{"formula": "WMo5N6", "sg": "C2/m", "case": "+1% uniaxial strain along [001]", "xc": "PBEsol", "d_max from W to its first coordination shell [Å]": 2.159, "average lateral strain [%]": -0.270}
{"formula": "TiCrCN", "sg": "P4/mmm", "case": "-1% strain applied along the [100] axis", "xc": "PBEsol", "remark": "not the ground state", "average DOS within approximately ±0.2 eV of the Fermi level [states/eV per atom]": 0.639, "average band velocity magnitude at EF [10⁵ m/s]": 3.330, "spin polarization near EF [%]": 46.65, "highest spin magnetic moment among all atomic sites [Bohr magnetons]": 1.592}
{"formula": "C11b NbSi2", "xc": "PBE", "remark": "without LO-TO splitting", "highest optical phonon frequency at Γ [cm⁻¹]": 327}
{"formula": "PbAgLi2", "sg": "F-43m", "xc": "rev-vdW-DF2", "lowest zone-centre optic mode frequency (negative when imaginary) [cm⁻¹]": 105.6}
{"formula": "SnSb", "sg": "Pmna", "case": "-3% biaxial strain in (001), no Poisson relaxation", "xc": "PBEsol", "remark": "doubtful", "E(ε) − E(0) [meV/atom]": 20.55}
{"formula": "Bi5SbSe6", "sg": "P3m1", "xc": "r2SCAN+rVV10", "calculated band gap [eV]": 0.00}
{"formula": "NbTi3Se8", "sg": "Pm-3m", "case": "at 4.5 GPa", "xc": "PBEsol", "mean atomic volume [Å^3/atom]": 19.6}
{"formula": "In6GaP7", "sg": "R3m", "case": "biaxially strained by -2.4% in the (0001) plane", "xc": "PBE0", "calculated lowest direct bandgap [eV]": 2.091}
{"formula": "zincblende ZnS", "case": "biaxially strained by +1.6% in the (001) plane", "xc": "PBEsol", "hole effective mass mh* harmonically averaged over directions [m0]": 0.349, "E(ε) − E(0) [meV/atom]": 2.582, "average in-plane stress (σxx + σyy)/2 (tensile > 0) [GPa]": 1.422, "measured": "unstrained ZnS (zincblende, F-43m): hole mass = 0.59 m_e (300 K)"}
{"formula": "W2SSe3", "case": "sheet, uniaxial ΔL/L0 = +3% along the in-plane direction orthogonal to a shortest lattice vector", "xc": "r²SCAN", "in-plane strain perpendicular to the loading direction [%]": -0.582}
{"formula": "RuO2", "sg": "P42/mnm", "case": "+2.4% biaxial strain in the (001) plane", "xc": "GFN1-xTB (tight binding)", "E(ε) − E(0) [meV/atom]": 11.50, "average in-plane stress (σxx + σyy)/2 (tensile > 0) [GPa]": 6.147}
{"formula": "WC-type MoP", "case": "at 3 GPa", "xc": "PBE", "mean atomic volume [Å^3/atom]": 14.4, "measured": "MoP (P-6m2) at ambient pressure: volume = 14.35 Å³/atom (diffraction)"}
{"formula": "Fe4N", "sg": "Pm-3m", "xc": "r²SCAN", "net magnetic moment μ [μB/atom]": 2.12, "measured": "saturation moment per atom = 1.74 μB (γ' perovskite-type, powder, 80 K, saturation magnetization)"}
{"formula": "Al7P2As5", "sg": "R3m", "case": "biaxially strained by +0.5% in the (0001) plane", "xc": "LDA", "remark": "doubtful", "effective mass of electrons [m0]": 0.36}
{"formula": "SnHf2SiO8", "sg": "I-4m2", "xc": "LDA", "B0 [GPa]": 227}
{"formula": "TiZrBa2O6", "sg": "P4mm", "case": "biaxially strained by -2% in the (110) plane", "xc": "rev-vdW-DF2", "calculated lowest direct bandgap [eV]": 2.513}
{"formula": "TiZrHf2O8", "sg": "C222", "xc": "PBE", "remark": "doubtful", "hole effective mass mh* harmonically averaged over directions [m0]": 2.998}
{"formula": "Ni3Sn2Sb2", "sg": "C2/m", "case": "-2% biaxial strain in the (100) plane", "xc": "optB88-vdW", "mean atomic volume [Å^3/atom]": 18.9}
{"formula": "Ga2InScO6", "sg": "P-3m1", "xc": "PBEsol", "remark": "doubtful: it includes the strain energy of another functional's geometry", "E_f [eV per atom]": -2.26}
{"formula": "TiCoAl2", "sg": "Fm-3m", "case": "on the lattice of FeCoAl2", "xc": "r²SCAN", "net magnetic moment μ [μB/atom]": 0.36}
{"formula": "TaSc3O7", "sg": "Cmmm", "xc": "mBJ", "remark": "doubtful", "effective mass of electrons [m0]": 0.92}
{"formula": "Pt3Co5Si8", "sg": "Cm", "xc": "optB88-vdW", "average DOS within approximately ±0.4 eV of the Fermi level [states/eV per atom]": 0.302}
{"formula": "Pb2SbVO6", "sg": "Pmm2", "xc": "PBEsol", "ρ [g/cc]": 7.845, "avg. NN distance rNN [Å]": 2.003, "lattice constant a [Å]": 3.983, "unit cell dimension b [Å]": 7.791, "lattice parameter c [Å]": 4.660, "mean Sb-site bond distance (CN = 5) [Å]": 2.091}
{"formula": "Co2RhIr", "sg": "R-3m", "xc": "MACE-MPA-0 (machine-learned potential)", "remark": "without LO-TO splitting", "highest optical phonon frequency at Γ [cm⁻¹]": 232}